First-principles data

With r2SCAN+rVV10, we obtain for InGa2AlSb4 (R3m) (remark: doubtful: it includes the strain energy of another functional's geometry) an E_f of -0.19 eV atom⁻¹.
With LDA, we obtain for In4S3Se3 (R32) (remark: doubtful: it includes the strain energy of another functional's geometry) an E_f of -0.59 eV atom⁻¹.
With SevenNet-l3i5 (machine-learned potential), we obtain for AgInHf2O6 (P4/mmm) an E_f of -2.18 eV atom⁻¹.
Calculations on HfSnSiGeO8 (I-4m2) with SevenNet-0 (machine-learned potential) yield an E_f of -2.37 eV atom⁻¹.
Calculations on CSi3O8 (C2) with MACE-MPA-0+D3(BJ) (machine-learned potential) yield an E_f of -2.46 eV atom⁻¹.
Calculations on GaVC2 (P3m1) with RPBE (remark: doubtful: it includes the strain energy of another functional's geometry) yield an E_f of 0.39 eV atom⁻¹.
In the lab, CaCl2 (deformed rutile, Pnnm) shows a formation enthalpy of -796 kJ/mol, or -2.75 eV/atom (298 K). With r2SCAN+rVV10, we obtain for CaCl2 (Fm-3m) an E_f of -2.77 eV atom⁻¹.
Experimentally, BeS (F-43m) has a formation enthalpy of -233 kJ/mol, or -1.21 eV/atom (298 K, thermochemical tables). Calculations on zinc-blende BeS (F-43m) with PBEsol yield an E_f of -1.10 eV atom⁻¹.
With PBE, we obtain for B12PbSn (P4/mmm) an E_f of 0.15 eV atom⁻¹.
With PBE, we obtain for RuCoNi2Si8 (P2/m) (remark: doubtful: it includes the strain energy of another functional's geometry) an E_f of -0.36 eV atom⁻¹.
With SevenNet-0+D3(BJ) (machine-learned potential), we obtain for Zr4N4SO (Cm) an E_f of -1.80 eV atom⁻¹.
In the lab, TiCu (P4/nmm) shows a formation enthalpy of -19.2 kJ/mol (powder, high-temperature calorimetry). Calculations on TiCu (R-3m) with SevenNet-l3i5 (machine-learned potential) yield an E_f of 0.15 eV atom⁻¹.